DFT results

compound; space group; case; method; remark; result; lab value
Bi3SbY4; P2/c, monoclinic; Te_{Bi} (site 3 of 3), dopant: Te, 16.7%; MN15-L; -; density of states N(E) averaged over approximately EF ± 0.4 eV 0.218 states/eV per atom; -
Ba4CaF10; I4/m, tetragonal; -; r2SCAN+SOC; -; calculated energy gap 7.31 eV; -
VPt2Pd; P4/mmm; neutral V-on-Pd antisite, 32-atom cell; DFT (PBEsol); -; "density of states N(E) averaged over approximately EF ± 0.4 eV 1.055 states/eV per atom; DOS spin polarization near EF 53.71 %; total spin magnetic moment of the cell 10.13 μB; maximum local spin moment 1.465 μB"; -
stannous sulfide; P4/m, tetragonal; Se_{S} (site 1 of 2), 1 out of 16; HSE06 hybrid DFT; -; "calculated largest energy gap near the Fermi level 0.851 eV; calculated HOMO-LUMO energy gap ΔEHL 0.851 eV"; undoped SnS (alpha-SnS, orthorhombic Pnma): band gap = 1.05 eV
P6Pd5PtSr4; Immm, orthorhombic; P_{i}×, 32-atom cell, μi = μi(pure element); DFT (PBEsol); -; defect formation enthalpy ΔHf 2.37 eV; -
Ag3Sc2; I4/mmm, tetragonal; -; DFT (PBEsol); -; V/N 18.6 A^3/atom; -
Ca5Sb3; P6_3/mcm, hexagonal; In_{Sb}, 1 out of 12; r2SCAN meta-GGA; -; "unit cell dimension a 9.095 Å; lattice constant c 6.965 Å; average bond length at the dopant site (11 nearest neighbors) 3.453 Å; relative variation of the volume per atom 0.784 %"; -
Mo8Ru; I4/mmm; (110) surface, 13.2 Å film; r2SCAN+SOC; doubtful; density of states N(E) averaged over approximately EF ± 0.2 eV 0.972 states/eV per atom; -